First-principles data

hexagonal TaNbTiN3 [P-6m2, hexagonal], bismuth atom occupying a titanium lattice site (site 2 of 2), Bi doping level: 25% by PBE → average bond length at the dopant site (6 nearest neighbors) 2.821 Å, atomic volume change ΔΩ/Ω0 7.847 %
2H-MoTe2 [P6_3/mmc, hexagonal], atomically thin sheet, number of layers: 1 by LDA → CBM depth below vacuum 3.91 eV; vs experimental value: MoTe2 (P63/mmc): electron affinity = 4.14 eV (film, 5.6 nm, UPS valence edge combined with the Tauc gap)
orthorhombic Hf2CN [Pmmn, orthorhombic], (010) slab, t_film = 4.5 Å by LDA (remark: doubtful: it includes the strain energy of another functional's geometry) → γ_surf 2.27 J m⁻²
rhombohedral GaAlPSb [R3m, rhombohedral] by vdW-DF2 → average DOS within approximately ±0.4 eV of the Fermi level 0.052 states/eV per atom